At the hybrid DFT (HSE06) level, tetragonal Cd4SnS3Te2 [I4mm, no. 107] (in the Pb4SnS3Te2 lattice) shows a computed electronic band gap of 0.00 eV.
In the lab, Mo2S3Se (alloy, P63/mmc) shows an optical gap of 1.79 eV (1 layer, photoluminescence). At the r2SCAN+D3(BJ) level, monoclinic Mo2S3Se [P2_1/m, no. 11] ((001) biaxial strain, ε = +2.4%) shows a computed electronic band gap of 0.58 eV.
When ZrS2 (P-3m1) is measured, the band gap is 1.68 eV (1T). At the DFT (LDA) level, trigonal ZrS2 [P-3m1, no. 164] shows a computed electronic band gap of 0.44 eV.
At the PBE0 level, orthorhombic CaMgAsI [Pmm2, no. 25] ((001) biaxial strain, ε = +1.5%) shows a computed electronic band gap of 2.52 eV.